Simulation summary

We ran HSE06 hybrid DFT on trigonal Ag1 As2 Cd1 La1 (P3m1) and found that its theoretical VBM–CBM gap is 1.07 eV.
We ran r2SCAN meta-GGA on Rb3VO(CO3)(O2)2 (Cm) and found that its density is 3.45 g/cm^3, its energy above the lowest-energy combination of other phases is 51 meV atom⁻¹ and its cohesive energy is 4.67 eV atom⁻¹.
When triclinic B1 Ba2 O6 Ta1 (P-1) is calculated with r2SCAN meta-GGA, the magnetic moment is 0.00 Bohr magnetons per atom.
When cubic Ca1 Mg1 Sn1 (F-43m) is calculated with HSE06 hybrid DFT, the theoretical VBM–CBM gap is 0.97 eV.
When Li5CrMn3P4 (Cm) is calculated with r2SCAN meta-GGA, the formation enthalpy is -0.69 eV atom⁻¹.
We ran HSE06 hybrid DFT on KAgHgS2 (I-4m2) and found that its theoretical smallest direct band-gap energy E_g,dir is 1.21 eV.
We ran r2SCAN meta-GGA on orthorhombic Ni1 Sc1 Te1 (Pnma) and found that its bulk modulus B_0 is 101 GPa.
When monoclinic B1 Lu3 O6 (C2/m) is calculated with r2SCAN+rVV10, the volume is 11.9 A^3/atom.
When orthorhombic Al2 Ru1 (Fddd) is calculated with DFT (PBE), the density is 6.11 g/cm^3 and the cohesive energy is 5.23 eV atom⁻¹. When it is measured, the density is 6.206 g/cm³ (X-ray).
When monoclinic Fe1 In2 Mn1 O6 (Pc) is calculated with r2SCAN+U, the formation enthalpy is -1.85 eV atom⁻¹.
When cubic Ge1 Ti3 (Pm-3m) is calculated with r2SCAN meta-GGA, the formation enthalpy is -0.41 eV atom⁻¹.
We ran DFT (PBEsol) on Mg3BN3 (P63/mmc) and found that its formation enthalpy is -0.90 eV atom⁻¹.
We ran DFT (PBE) on tetragonal Mn3 Pt2 (I4/mmm) and found that its density is 12.93 g/cm^3, its energy above the lowest-energy combination of other phases is 91 meV atom⁻¹, its cohesive energy is 4.84 eV atom⁻¹ and its N(E_F) is 0.89 per eV per atom.
When TlFeCl4 (Cm) is calculated with r2SCAN+U+rVV10, the formation enthalpy is -1.05 eV atom⁻¹.
When tetragonal F1 K2 Lu2 Pb2 (I4/mmm) is calculated with r2SCAN meta-GGA, the density is 6.56 g/cm^3, the cohesive energy is 3.47 eV atom⁻¹ and the N(E_F) is 0.29 per eV per atom.
We ran DFT (PBE) on U2GeN2 (I4/mmm) and found that its formation enthalpy is -1.04 eV atom⁻¹.
We ran r2SCAN+U+rVV10 on monoclinic FeCl2·2H2O (Cm) and found that its magnetic moment is 0.00 Bohr magnetons per atom. Experimentally, FeH4(ClO)2 (C2/m) has a saturation moment per atom of 0.4722 μB (in a saturating field, 4 K, static-field magnetization).
We ran r2SCAN+U on orthorhombic Cu1 In2 O6 Ti1 (Pmma) and found that its magnetic moment is 0.00 Bohr magnetons per atom.
When tetragonal Pt2 Ta5 W1 (P-4m2) is calculated with DFT (PBE), the volume is 17.2 A^3/atom.
When hexagonal As1 Au1 Ca1 (P6_3/mmc) is calculated with r2SCAN meta-GGA, the volume is 22.4 A^3/atom.
We ran r2SCAN+U on triclinic Ni9 O10 (P-1) and found that its largest atomic magnetic moment is 1.66 Bohr magnetons, its magnetisation μ_0M is 0.00 T and its ferromagnetic stabilization energy relative to the lowest competing magnetic order is -68.4 meV per magnetic atom.
When Al3MoO6 (R-3) is calculated with HSE06 hybrid DFT, the magnetic moment is 0.00 Bohr magnetons per atom.
When tetragonal La2 Mg1 Zn2 (P4/mbm) is calculated with r2SCAN meta-GGA, the largest atomic magnetic moment is 0.17 Bohr magnetons, the magnetisation μ_0M is 0.11 T, the unsigned degree of spin polarisation at E_F is 24 % and the ferromagnetic stabilization energy relative to the lowest competing magnetic order is 13 meV per magnetic atom.
When Mo4PtB4 (P-4m2) is calculated with DFT (PBE), the elastic shear modulus is 147 GPa and the Young modulus is 378 GPa.